{"compound": "TaSe5", "space_group": "Cmcm", "system": "+1% biaxial strain in the (100) plane, other dimensions held", "method": "mBEEF", "density of states within about 0.4 eV of the Fermi level [states/eV per atom]": 0.314}
{"compound": "ScGaWO6", "space_group": "P-31c, No. 163", "method": "LDA", "remark": "doubtful", "hole mass (harmonic mean over directions) [m_e]": 2.678}
{"compound": "Ni2Si", "space_group": "Pnma", "system": "-1% uniaxial strain along [010]", "method": "r²SCAN", "volume [Å³ per atom]": 10.6, "observed": "unstrained Ni2Si (Pnma): volume = 10.92 Å³/atom (diffraction)"}
{"compound": "Co6NiGe2Si2", "space_group": "P3m1, No. 156", "method": "mBEEF", "remark": "doubtful: it includes the strain energy of another functional's geometry", "formation energy [eV per atom]": -0.28}
{"compound": "TaRh", "space_group": "P21/m, No. 11", "method": "GGA-PBEsol", "volume [Å³ per atom]": 15.5}
{"compound": "Lu2CN2O2", "space_group": "P63/mmc, No. 194", "system": "cell parameters taken from In2CN2O2", "method": "SCAN", "hole mass (harmonic mean over directions) [m_e]": 2.080}
{"compound": "ZrPd3", "space_group": "Pm-3m, No. 221", "system": "cell parameters taken from YPd3", "method": "PET-OMAD-S (machine-learned potential)", "longitudinal speed of sound in a polycrystal [km/s]": 4.641, "transverse speed of sound in a polycrystal [km/s]": 2.567, "elastic Debye temperature [K]": 333.3}
{"compound": "post-perovskite Fe2O3", "space_group": "Cmcm, No. 63", "system": "+2.4% isotropic strain within the (010) plane", "method": "HSE", "largest spin moment on one atom [μB]": 4.225, "observed": "unstrained Fe2O3 (α, corundum, R-3c): ordered moment = 5 μB (for Fe, approximate, neutron diffraction)"}
{"compound": "MnPt3Ni4", "space_group": "P4/mmm, No. 123", "method": "LDA", "remark": "not the ground state; doubtful: the cell isn't fully relaxed", "magnetic moment [μB per atom]": 0.30}
{"compound": "In2CS", "space_group": "P-4m2", "method": "r²SCAN", "density [g/cm³]": 5.474, "mean distance to the nearest neighbour [Å]": 2.300, "lattice constant a [Å]": 3.827, "lattice constant c [Å]": 5.668, "mean distance from the In site to its 2 nearest neighbours [Å]": 2.204}
{"compound": "Mn2Ir4TlAl", "space_group": "P4/mmm", "method": "PET-OMat-S (machine-learned potential)", "remark": "not the ground state", "formation energy [eV per atom]": -0.20}
{"compound": "Fe7Co3PdNi3", "space_group": "P4mm, No. 99", "system": "+5.4% shear deformation between [001] and [100]", "method": "GGA-PBEsol", "mean distance to the nearest neighbour [Å]": 2.416, "shortest distance from Pd to its first shell of neighbours [Å]": 2.582, "longest distance from Pd to its first shell of neighbours [Å]": 2.709}
{"compound": "Sr3MnN3", "space_group": "P63/m, No. 176", "system": "-0.5% isotropic strain within the (0001) plane", "method": "GGA-PBEsol", "volume [Å³ per atom]": 18.5}
{"compound": "In2AlSb3", "space_group": "Cmmm, No. 65", "method": "GGA-PBEsol", "formation energy [eV per atom]": 0.03}
{"compound": "hexagonal TaSi2", "system": "+1.5% isotropic strain within the (0001) plane", "method": "LDA", "density of states within about 0.2 eV of the Fermi level [states/eV per atom]": 0.345}
{"compound": "Ag2IrI6", "space_group": "R-3", "method": "LDA", "elastic constant C33 [GPa]": 34.38, "elastic constant C44 [GPa]": 10.74, "Poisson's ratio (Hill average)": 0.330}
{"compound": "Zr4PdNi", "space_group": "I422, No. 97", "method": "GGA-PBEsol", "formation energy [eV per atom]": -0.41}
{"compound": "HfZnGa2", "space_group": "P4/mmm, No. 123", "method": "r²SCAN", "volume [Å³ per atom]": 16.1}
{"compound": "Sr2Sc2O5", "space_group": "C2/m, No. 12", "method": "MACE-MPA-0 (machine-learned potential)", "volume [Å³ per atom]": 15.2}
{"compound": "AgHgF5", "space_group": "Immm", "method": "GGA-PBEsol", "density of states within about 0.2 eV of the Fermi level [states/eV per atom]": 0.383}
{"compound": "Cu2PbGeS2Se2", "space_group": "C2", "method": "r²SCAN", "formation energy [eV per atom]": -0.38}
{"compound": "Ta2MoS4Se2", "space_group": "P3m1", "method": "r2SCAN+D3(BJ)", "formation energy [eV per atom]": -1.08}
{"compound": "C12H14N4O6Zn", "space_group": "P-1, No. 2", "system": "at 2 gigapascals", "method": "r2SCAN+D4", "remark": "doubtful", "hole mass (harmonic mean over directions) [m_e]": 2.418}
{"compound": "Ag2GeSiTe4", "space_group": "Fmm2, No. 42", "system": "+2% axial strain along [001] at fixed cross-section", "method": "HSE", "mean distance to the nearest neighbour [Å]": 2.641, "shortest distance from Te to its first shell of neighbours [Å]": 2.493, "longest distance from Te to its first shell of neighbours [Å]": 2.950}
{"compound": "ordered InP0.4As0.6", "space_group": "I-4m2, No. 119", "system": "-0.8% isotropic strain within the (110) plane", "method": "HSE", "lattice constant a [Å]": 4.257, "lattice constant c [Å]": 29.84, "density [g/cm³]": 5.286, "mean distance to the nearest neighbour [Å]": 2.594, "shortest distance from P to its first shell of neighbours [Å]": 2.565, "longest distance from P to its first shell of neighbours [Å]": 2.566}
{"compound": "Ca3Mg2Ge4", "space_group": "C2/m, No. 12", "method": "MS-B86bl", "remark": "doubtful: it includes the strain energy of another functional's geometry", "formation energy [eV per atom]": -0.48}
{"compound": "LaMnIn5", "space_group": "P4/mmm, No. 123", "system": "-0.5% isotropic strain within the (100) plane", "method": "PBEsol+DMFT", "largest lasting moment of a d shell in the paramagnet [μB]": 2.893, "largest instantaneous moment of a d shell [μB]": 3.180}
{"compound": "MoB", "space_group": "I41/amd, No. 141", "method": "HISS", "density of states within about 0.2 eV of the Fermi level [states/eV per atom]": 0.260}
{"compound": "Y2Cu2Ga", "space_group": "Cmmm", "method": "r²SCAN", "formation energy [eV per atom]": -0.44}
{"compound": "SbSe2", "space_group": "C2/m, No. 12", "system": "+1% isotropic strain within the (001) plane", "method": "GLLB-SC", "theoretical band gap [eV]": 1.51}
{"compound": "Cs2TeCl4I2", "space_group": "I4/m", "method": "PET-OMat-S (machine-learned potential)", "elastic constant C44 [GPa]": 2.10, "Poisson's ratio (Hill average)": 0.256, "longitudinal speed of sound in a polycrystal [km/s]": 1.504, "transverse speed of sound in a polycrystal [km/s]": 0.862, "elastic Debye temperature [K]": 82.16}
{"compound": "Fe3ZnCd2", "space_group": "P4/mmm, No. 123", "method": "SevenNet-l3i5 (machine-learned potential)", "bulk modulus [GPa]": 120}